r²SCAN+rVV10 predicts that Zn19SnTe20 (I-4) has a formation energy per atom of -0.48 eV atom⁻¹.
r²SCAN+rVV10 predicts that Sc3TaC3 (P2_1/m, monoclinic) has a density of 6.03 g/cm³, a formation energy with respect to competing phases of 5 meV/atom, a cohesive energy of the solid of 7.05 eV atom⁻¹ and a DOS(EF) of 0.30 per eV per atom.
DD-RSH-CAM with spin-orbit coupling gives SbO(PO4) (P4/n, tetragonal) a calculated bandgap difference (lowest direct − fundamental, DD-RSH-CAM) of 0.58 eV.
the study of doping limits (r²SCAN, against HSE06's band edges) gives ordered In1.5Ga0.5O3 (Cm, monoclinic) an n-type dopability limit below the conduction-band minimum (CBM) of -1.79 eV.
r²SCAN predicts that Ni8Ir15Au4 (C2/m, monoclinic) (remark: the magnetic order is undecided) has a largest local moment of 0.78 Bohr magnetons, a magnetisation μ0M of 0.20 T, a magnitude of the spin polarization at the Fermi level of 27 % and an energy of the lowest non-ferromagnetic order relative to the ferromagnetic state of 0.0 meV per magnetic atom.
r²SCAN predicts that Lu2Sn2O7 (Fd-3m) has a shear modulus of elasticity of 105 GPa and a Young's modulus E of 267 GPa.
r²SCAN predicts that Rb3B4C32 (P2/m, monoclinic) has a V/N of 14.6 Å³ per atom.
r²SCAN+rVV10 gives MgBe3Se4 (Amm2, orthorhombic) a density of 3.96 g/cm³, a formation energy with respect to competing phases of 90 meV/atom and a cohesive energy of the solid of 4.02 eV atom⁻¹.
r²SCAN predicts that the V4Mo3Tc(116) surface (I4/mmm, tetragonal) has a work function of 4.33 eV.
r²SCAN gives Mn2ZnB2 (Cmmm, orthorhombic) a shear modulus of elasticity of 122 GPa and a Young's modulus E of 292 GPa.
r²SCAN+rVV10 predicts that Co3SbAs2 (Pnma, orthorhombic) has a formation energy per atom of -0.12 eV atom⁻¹.
r²SCAN predicts that the LaSCl(101) surface (P4/nmm, tetragonal) has a specific surface energy of 0.37 J m⁻².
r²SCAN predicts that ZnMoO4 (I-4, tetragonal) has a total magnetic moment per atom of 0.00 μ_B/atom.
HSEsol gives Tl3InTiGeO10 (P2_1/m, monoclinic) a calculated Eg of 1.86 eV.
r²SCAN+rVV10 gives Sr2ZnTaO5F (Pc) a total magnetic moment per atom of 0.00 μ_B/atom.
r²SCAN predicts that NbCoAl (Cmcm, orthorhombic) has a total magnetic moment per atom of 0.60 μ_B/atom.
r²SCAN gives TbPt2Sn (P6_3/mmc, hexagonal) a bulk modulus of 142 GPa.
r²SCAN+U gives Zn4Mn3Fe4O16 (Cm, monoclinic) a density of 5.23 g/cm³ and a formation energy with respect to competing phases of 46 meV/atom.
r²SCAN predicts that YbPtInGa (Pnma, orthorhombic) has a shear modulus of elasticity of 36 GPa and a Young's modulus E of 94 GPa.
r²SCAN predicts that the (210) surface of ReCoB (Pnma) (no spin) has a specific surface energy of 2.91 J m⁻².
HSE06 predicts that Al2CS (Pm) has a calculated Eg of 2.40 eV.
r²SCAN gives SiSe2 (Pna2_1, orthorhombic) a formation energy per atom of -0.48 eV atom⁻¹. Experiment gives SiSe2 (Ibam) a formation enthalpy of -180 kJ/mol (298 K, thermochemical tables).
r²SCAN+rVV10 predicts that Li2BeB4C4 (P2_1/m, monoclinic) has a density of 2.27 g/cm³, a formation energy with respect to competing phases of 13 meV/atom and a cohesive energy of the solid of 6.05 eV atom⁻¹.
HSE06+D3 gives AlPSeS3 (P-4, tetragonal) a V/N of 22.0 Å³ per atom.